DFT results

a learned potential, on a structure that the potential relaxed and DFT didn't run on Au₂KNa₂ in No. 136 finished: MLIP-relaxed volume (no DFT relaxation) = 26.83 Å³/atom, formation energy from a machine-learning potential on its own relaxed structure without DFT relaxation = -0.072 eV/atom, machine-learned force field energy above the hull of competing phases (MLFF-optimised geometry, not optimised by DFT) = 105 meV/atom
a learned potential, on a structure that the potential relaxed and DFT didn't run on In₃NiSe₂ in No. 166 finished: MLIP-relaxed volume (no DFT relaxation) = 23.33 Å³/atom, formation energy from a machine-learning potential on its own relaxed structure without DFT relaxation = -0.306 eV/atom, machine-learned force field energy above the hull of competing phases (MLFF-optimised geometry, not optimised by DFT) = 204 meV/atom
a learned potential, on a structure that the potential relaxed and DFT didn't run on CaH₆HoRu in No. 216 finished: MLIP-relaxed volume (no DFT relaxation) = 9.73 Å³/atom, formation energy from a machine-learning potential on its own relaxed structure without DFT relaxation = -0.571 eV/atom, machine-learned force field energy above the hull of competing phases (MLFF-optimised geometry, not optimised by DFT) = 52 meV/atom
a learned potential, on a structure that the potential relaxed and DFT didn't run on Al₂Zr₃ in No. 136 finished: MLIP-relaxed volume (no DFT relaxation) = 20.17 Å³/atom, formation energy from a machine-learning potential on its own relaxed structure without DFT relaxation = -0.430 eV/atom, machine-learned force field energy above the hull of competing phases (MLFF-optimised geometry, not optimised by DFT) = 21 meV/atom; vs lab value: formation enthalpy = -245 kJ/mol (tetragonal Al2Zr3 type (tP20), 298 K, solution calorimetry in liquid Al)